| Crystal | Symmetry | Case | experimental value | Theory | Remark | Result |
|---|---|---|---|---|---|---|
| CoCu | P-6m2 | (11-20) surface, 5.0 Å film | - | PBEsol | - | average DOS within approximately ±0.2 eV of the Fermi level 1.169 states/eV per atom; near-E_F spin polarization -66.10 %; largest atomic spin magnetic moment 1.914 μB |
| Hf2ZrCN2 | P3m1 | Ti atom occupying a Hf lattice site (next to 3 C and 3 N), 1 out of 8 | - | PBE | - | substitution energy E_sub 0.29 eV |
| NbMoSe4 | Pmma | As atom occupying a Se lattice site (next to 1 Mo and 2 Nb), 1 out of 16 | - | PBE+D3(BJ) | - | average DOS within approximately ±0.4 eV of the Fermi level 0.538 states/eV per atom |
| Sr2ZrRuO6 | C2/m | - | - | LDA | - | magnetic moment per atom 0.00 μB/atom |
| alpha-NaVO3 | C2/c | (001) surface, 11.1 Å film | bulk NaVO3 (C2/c): band gap 3.1 eV (powder, 295 K, diffuse reflectance) | PBEsol | - | calculated smallest valence-to-conduction band gap at the same k-point 2.966 eV |
| MgZn2Te3 | Pmm2 | neutral Mg vacancy, 24-atom supercell, elemental reference states | - | PBE | - | ΔE_f 3.35 eV |
| Mg4ZnCdO6 | Pm | - | - | SevenNet-l3i5+D3(BJ) (machine-learned potential) | - | V/N 10.1 A^3/atom |
| Pt2Ni3 | C2/m | - | - | PBE | - | V/N 13.0 A^3/atom |
| SnGeSSe | R3m | neutral Sn self-interstitial, 28-atom supercell, elemental reference states | - | MS2 | doubtful: it includes the strain energy of another functional's geometry | ΔE_f 1.92 eV |
| Cr2S3 | R-3 | neutral Cr interstitial, 30-atom cell | - | LDA | - | maximum change in position of a host atom 0.127 Å |
| delta3-molybdenum mononitride | - | W atom occupying a Mo lattice site (site 1 of 2), 1 out of 16 | - | PBEsol | - | substitution energy E_sub 0.36 eV |
| In2Ga2P3Bi | Cm | (010) surface, 4.1 Å film | - | PBEsol | - | average nearest-neighbor distance ⟨d_NN⟩ 2.404 Å; slab thickness d between the centres of the outermost atoms 3.272 Å; shortest nearest-neighbor distance 2.289 Å |